Simulation summary

formula & symmetry & case & theory & result & measured \\
\hline
hexagonal FeSn & - & - & r2SCAN meta-GGA & attenuation length at a wavelength of 30.4 nm from time-dependent DFT 20.2 nm; attenuation length at a wavelength of 58.4 nm from time-dependent DFT 25.4 nm; reflectance at a wavelength of 30.4 nm from time-dependent density functional theory 0.36 %; reflectance at a wavelength of 58.4 nm from time-dependent density functional theory 2.2 % & - \\
Ca8Fe5Al3O20 & P1 & - & r2SCAN+U & B0 144 GPa & - \\
Gd5Y3O12 & #24 & - & r2SCAN, with HSE06's ε∞ & static relative permittivity 13.4 & - \\
MgCdSi2As4 & #82 & - & AMSET without the carriers' screening of phonons (r2SCAN's bands fitted to HSE06's, with spin-orbit coupling) & hole mobility at 600 K (AMSET) 53 cm² V⁻¹ s⁻¹; AMSET power factor S²σ at optimal hole doping at 600 K 24.0 μW/(cm K²); S (AMSET, p = 10¹⁹ cm⁻³, T = 600 K) 376 μV/K; ZT_max (p-type, T = 600 K, κph assumed) 0.73; second-best-axis μp at 600 K computed with AMSET 48 cm² V⁻¹ s⁻¹; polar optical phonon scattering rate of holes in the pure crystal at 600 K 53.5 per ps & - \\
LuTaC2 & #166 & - & r2SCAN, with independent particles & imaginary part of the film's refractive index at 193 nm 1.89; n_film(193 nm) 2.29; thickness for OD 3 at 193 nm 55 nm & - \\
Sn4As3 & #166 & - & r2SCAN+rVV10 & volume per atom 24.9 Å³/atom & volume 24.76 Å³/atom (diffraction) \\
Mg4ZrPd15 & P4/mmm & (115) surface & r2SCAN meta-GGA & work function Φ 4.53 eV & - \\
Sr4SnN4 & #2 & - & r2SCAN+rVV10 & max. principal κL (300 K, BTE, r2SCAN) 3.42 W/mK & - \\
NaLiGa2Si4O12 & #5 & - & r2SCAN meta-GGA & crystallographic density Dx 3.81 g/cc; energy relative to competing phases 10 meV/atom; atomisation energy per atom 5.75 eV atom⁻¹ & - \\
Y2AgTe & #166 & (10-11) face & r2SCAN meta-GGA & work function Φ 3.16 eV & - \\
KTa2Se4 & #6 & (10-1) face & DFT (PBEsol) & specific surface energy 0.24 J m⁻² & - \\
NaPrTe2 & #227 & - & r2SCAN+rVV10 with the gap of HSE06, with independent particles & imaginary part of the film's refractive index at 193 nm 2.01; n_film(193 nm) 1.69 & - \\
GdTe & #225 & - & r2SCAN meta-GGA & calculated energy gap 0.00 eV & band gap 0 eV (cubic, metallic, no gap) \\
Fe2Ni8Ge & #12 & - & r2SCAN+DMFT at 600 K with a fixed double counting, paramagnetic, with an assumed rate for phonons & dc resistivity ρ at T = 600 K (DMFT) 92 μΩ·cm; S(600 K) from paramagnetic DMFT 6 μV/K & - \\
CaB2O4 & #60 & - & HSE06 hybrid DFT & calculated energy gap 7.14 eV & - \\
1T-TiTe2 & P-3m1 & - & Meep, on r2SCAN+D4 & WGP extinction ratio at 248 nm 20.6 dB; wire-grid transmittance T at λ = 248 nm 43 % & - \\
NiHfCl6 & #163 & - & r2SCAN+rVV10 & thermal-conductivity-weighted median phonon mean free path at 300 K from r2SCAN BTE calculations 28.1 nm; four-phonon scattering fraction for heat-carrying modes at 300 K from the Boltzmann transport equation with r2SCAN 7.8 % & - \\
HfSnO4 & #65 & - & HSE06+D3 & formation energy per atom -2.71 eV atom⁻¹ & - \\
PbPr2O2 & #139 & - & r2SCAN meta-GGA & rigidity modulus 31 GPa; Young's modulus of elasticity 78 GPa & - \\
RbKTe & P4/nmm & - & HSE06+D3 & formation energy per atom -1.16 eV atom⁻¹ & - \\
NbV2B4 & #71 & - & r2SCAN meta-GGA & resistivity scaling figure of merit ρ0 × λ 10.4 10⁻¹⁶ Ω m²; ρ × λ (best axis) 8.5 10⁻¹⁶ Ω m²; worst-axis ρλ product 11.8 10⁻¹⁶ Ω m²; spin polarization of the current (negative for minority spin) 0.00 % & - \\
Al2SbP & #115 & (112) face & r2SCAN meta-GGA & ionization energy 5.31 eV & - \\
MnOs & Pmma & - & r2SCAN meta-GGA & volume per atom 13.4 Å³/atom & - \\
CoCr2Se4 & #12 & - & r2SCAN meta-GGA & site magnetic moment (max.) 2.81 μB; magnetisation μ0M 0.00 T; energetic preference for ferromagnetism over the lowest-lying alternative ordering -44 meV per magnetic atom & - \\